When tetragonal Mo3Rh2Pt [P4/mmm] is calculated with r2SCAN, the density is 12.96 g/cm³, the mean distance to the nearest neighbour is 2.719 Å, the lattice constant a is 2.719 Å, the lattice constant c is 11.93 Å and the mean distance from the Mo site to its 12 nearest neighbours is 2.751 Å.
When hexagonal LaCu2Si3 [P6/mmm] is calculated with optB86b-vdW, the formation energy is -0.31 eV per atom.
When spinel zinc gallate [Fd-3m] is calculated with LC-ωPBE, the theoretical smallest direct gap is 10.12 eV.
When tetragonal BaMgPt2Al [I-4m2] is calculated with PET-MAD-S 1.6 (machine-learned potential), the shear modulus (Hill average) is 30.16 GPa, the Young's modulus (Hill average) is 79.58 GPa, the elastic constant C11 is 112.5 GPa, the elastic constant C12 is 48.24 GPa, the elastic constant C13 is 59.55 GPa and the elastic constant C33 is 100.8 GPa.
We ran PET-MAD-S 1.6+D3(BJ) (machine-learned potential) on 1T-hafnium diselenide (-1.6% uniaxial strain along [1-100]) (remark: without LO-TO splitting) and found that its highest zone-center phonon is 234 cm⁻¹.
When NiWO4 [P-1] is calculated with BEEF-vdW (remark: not the ground state), the largest spin moment on one atom is 1.566 μB. When NiWO4 (P2/c) is measured, the ordered moment is 2.25 μB (for Ni, by neutron diffraction, on a single crystal).
We ran LDA on tetragonal YScInN3 [I4mm] (-0.8% biaxial strain in the (001) plane) and found that its volume is 12.4 Å³ per atom.
When rhombohedral B2NAs [R3m] is calculated with PBEsol, the lowest optical phonon at the zone centre (negative if imaginary) is 117.2 cm⁻¹.